MACE-MPA-0 (machine-learned potential) run on KRbInCuCl6 (R-3m, #166), 2 + 2 superlattice finished: formation energy from the elements = -1.43 eV atom⁻¹
MACE-MPA-0 (machine-learned potential) run on Fe3Pd2Pt2Ni (I4mm, #107), 1 + 1 superlattice finished: formation energy from the elements = -0.14 eV atom⁻¹
MACE-MPA-0 (machine-learned potential) run on ordered AgZn0.5Cd0.5In0.5Ga0.5 (Pm, #6), 2 + 2 superlattice (remark: doubtful: the cells may differ in a second way, such as a distortion that only some of them made, so their differences needn't come from the stated change) finished: formation energy from the elements = 0.01 eV atom⁻¹
PBEsol run on BaSrCuO3 (Pmmn), 2 + 2 superlattice finished: formation energy from the elements = -2.10 eV atom⁻¹
LDA run on Li2Cd2Ag (P4/m, #83), 1 + 1 superlattice (remark: doubtful: it includes the strain energy of another functional's geometry) finished: formation energy from the elements = -0.22 eV atom⁻¹
HSE06+D3(BJ) run on NbS2H (R3m) finished: formation energy from the elements = -1.07 eV atom⁻¹
LAK run on PdPtNi2Ge2 (P4mm, #99), 1 + 1 superlattice (remark: doubtful: it includes the strain energy of another functional's geometry) finished: formation energy from the elements = -0.34 eV atom⁻¹
rMS-RPBEl run on BeCu2SiSe2S2 (Pm, #6), 2 + 2 superlattice (remark: doubtful: it includes the strain energy of another functional's geometry) finished: formation energy from the elements = -0.35 eV atom⁻¹
PET-OMat-S (machine-learned potential) run on HfNiAuAl (P-3m1, #164) finished: formation energy from the elements = -0.59 eV atom⁻¹
PBEsol run on Y3PdZn2 (P4/mmm, #123) finished: formation energy from the elements = -0.54 eV atom⁻¹
PBEsol run on LaTaO4 (P2/c, #13) finished: formation energy from the elements = -3.31 eV atom⁻¹
PET-OMat-S (machine-learned potential) run on Y2GaSn2 (Immm, #71) finished: formation energy from the elements = -0.60 eV atom⁻¹
PBEsol run on Mo6AlPt (Pm-3, #200), 1 + 1 superlattice finished: formation energy from the elements = -0.20 eV atom⁻¹
r2SCAN run on Pt5In (Cmmm, #65) finished: formation energy from the elements = -0.28 eV atom⁻¹
SG4 run on MgGeSbAs (P-4, #81), 2 + 2 superlattice finished: formation energy from the elements = -0.07 eV atom⁻¹
HSE06 run on RuGe (Pm-3m) finished: formation energy from the elements = -0.41 eV atom⁻¹
MS1 run on ordered CoNiSn0.5Si0.5 (Pmc21, #26), 1 + 1 superlattice (remark: doubtful: it includes the strain energy of another functional's geometry) finished: formation energy from the elements = -0.23 eV atom⁻¹
r²SCAN+SOC run on V10PtRh (Pmmm, #47), 1 + 1 superlattice (remark: doubtful: it includes the strain energy of another functional's geometry) finished: formation energy from the elements = -0.30 eV atom⁻¹
PET-OMat-S (machine-learned potential) run on Fe4InGa (P-3m1), 1 + 1 superlattice finished: formation energy from the elements = 0.06 eV atom⁻¹
r2SCAN run on WV4 (I4/m, #87) finished: formation energy from the elements = -0.04 eV atom⁻¹
PBEsol run on BaEuCu2Se2F2 (P4mm, #99), 1 + 1 superlattice finished: formation energy from the elements = -2.03 eV atom⁻¹
PBEsol run on V3Mo3Sn2 (R-3, #148), 2 + 2 superlattice finished: formation energy from the elements = -0.11 eV atom⁻¹
r2SCAN run on NaTaO3 (R3c, #161) finished: formation energy from the elements = -2.89 eV atom⁻¹ [experimental value: NaTaO3 (orthorhombic perovskite, Pnma): formation enthalpy -1378 kJ/mol (powder, 298 K, oxide melt solution calorimetry with thermochemical cycle)]
PBEsol run on Ti2Ru3Bi2 (R3m, #160) finished: formation energy from the elements = -0.22 eV atom⁻¹
AM05 run on SrPd2GaSi (P4/nmm, #129) (remark: doubtful: it includes the strain energy of another functional's geometry) finished: formation energy from the elements = -0.77 eV atom⁻¹
PBEsol run on MgCdTe2 (C2/m) finished: formation energy from the elements = -0.52 eV atom⁻¹
MS-PBEl run on ordered Ba0.5Sr0.5Cu3Si (P-4m2, #115), 1 + 1 superlattice (remark: doubtful: it includes the strain energy of another functional's geometry) finished: formation energy from the elements = -0.12 eV atom⁻¹
r2SCAN run on MgGeP2 (R3m, #160) finished: formation energy from the elements = -0.25 eV atom⁻¹
SOGGA run on Pb2CdSnS4 (P2/m, #10) finished: formation energy from the elements = -0.49 eV atom⁻¹
r2SCAN run on Sc8FeRuCo2 (P422, #89), 1 + 1 superlattice finished: formation energy from the elements = -0.17 eV atom⁻¹
LDA run on Co4Ni4N (I4/mmm, #139), 1 + 1 superlattice (remark: doubtful: it includes the strain energy of another functional's geometry) finished: formation energy from the elements = -0.02 eV atom⁻¹
PBEsol run on TaNb (R-3m) finished: formation energy from the elements = 0.12 eV atom⁻¹